Calculated properties

Formula  Space group  System  measured  Functional  Remark  Result
ZrTiO4  Pmma  -  ZrTiO4 (Pbcn): formation enthalpy = -2024.1 kJ/mol (298 K)  MACE-MPA-0 (machine-learned potential)  -  ΔHf -3.27 eV per atom
CuAlSe₂ (copper aluminum selenide)  P4₂/m, No. 84  neutral missing Se atom (VSe), calculated in a cell of 32 atoms  undoped CuAlSe2 (I-42d): band gap = 2.65 eV  DD-RSH-CAM  -  theoretical maximum bandgap in the neighbourhood of the Fermi energy 4.113 eV; theoretical HOMO-LUMO energy gap ΔEHL 4.113 eV
Fr2 H4 Mg1  I4/mmm, No. 139  neutral missing H atom (VH) (6-fold site), 35-atom simulation cell, with respect to the elemental phases  -  r2SCAN+D3(BJ)-ATM  -  ΔEf 1.21 eV
Mn1 Pt3 Si4 Sr2  C222, No. 21  Co atom occupying a Pt lattice site (CoPt) (4-fold site), 1 out of 9  -  vdW-DF2  doubtful  electronic density of states near the Fermi level (within about 0.4 eV) 0.589 states/eV per atom; DOS spin polarization near EF -10.76 %; M_tot per cell 6.49 μ_B; highest spin magnetic moment among all atomic sites 2.500 μ_B
paramelaconite (Cu₄O₃)  -  Ge atom occupying an O lattice site (GeO) (site 2 of 2), 8.33% Ge doping  -  DFT (PBEsol)  doubtful: the cells may be in different spin or electronic states, so their differences needn't come from the stated change  electronic density of states near the Fermi level (within about 0.4 eV) 0.419 states/eV per atom; DOS spin polarization near EF 1.87 %; M_tot per cell 0.841 μ_B; highest spin magnetic moment among all atomic sites 0.262 μ_B
Bi1 Ga1 O4  Cmmm, No. 65  N atom occupying an O lattice site (NO) (next to 1 Bi and 2 Ga), 1 out of 16  -  r2SCAN meta-GGA  -  ΔE_sub 4.23 eV
Se10 Sn2 Ti2 Zr1  C2/m, No. 12  2D sheet, thickness of 2 layers  -  r2SCAN+D3(BJ)  -  cleaving energy 0.35 J/m²
HfMoGe  P31m  W substituting for Hf, 1 in 9  -  r2SCAN meta-GGA  -  electronic density of states near the Fermi level (within about 0.4 eV) 0.769 states/eV per atom